First-principles data

carbon diselenide [P4_2/mnm], +2.25% shear deformation between [110] and [001] by HSE06+D3 → computed band gap 3.26 eV
TiSnSSe3 [Cm], +1% biaxial strain in the (100) plane by r²SCAN+D3(BJ) → longest distance from Ti to its first shell of neighbours 2.630 Å, strain normal to the (100) plane -1.656 %
Ti2Te3 (titanium telluride) [R-3] by r²SCAN → density of states within about 0.2 eV of the Fermi level 0.695 states/eV per atom
RuCuF6 (ruthenium copper fluoride) [P-31c], with the lattice vectors of RuAgF6 by BEEF-vdW → net magnetic moment 0.38 μB per atom
SrTiSb2 (strontium titanium antimonide) [R-3m] by MS2 (remark: doubtful: it includes the strain energy of another functional's geometry) → formation energy -0.68 eV per atom
Fe4B3 (iron boride) [C2/c] by GGA-PBEsol → formation energy -0.39 eV per atom
intermetallic IrSn4 [Ccce], under uniaxial strain of +2% in the [001] direction, other dimensions fixed by vdW-DF2 → computed band gap 0.00 eV [experiment: unstrained IrSn4 (I41/acd): band gap = 0 eV (a metal, no gap)]
PtPdSb4 (platinum palladium antimonide) [Imma] by r²SCAN → formation energy -0.24 eV per atom
Cr3S4 (chromium sulfide) [R-3] by r²SCAN → volume 16.1 Å³ per atom [experiment: Cr3S4 (C2/m): volume = 15.71 Å³/atom (diffraction)]
intermetallic Zn8Sn [I4/mmm], with the lattice vectors of Cu8Sn by r²SCAN → mean distance to the nearest neighbour 2.495 Å, mean distance from the Zn site to its 12 nearest neighbours 2.604 Å
intermetallic Cu5Au2Al [I4/mmm], with the lattice vectors of Cu5Zn2Al by r²SCAN → mean distance to the nearest neighbour 2.511 Å, mean distance from the Au site to its 12 nearest neighbours 2.657 Å
intermetallic Pt2Al3 [P-3m1], +1.5% shear deformation between [0001] and [1-100] by LAK → computed band gap 0.00 eV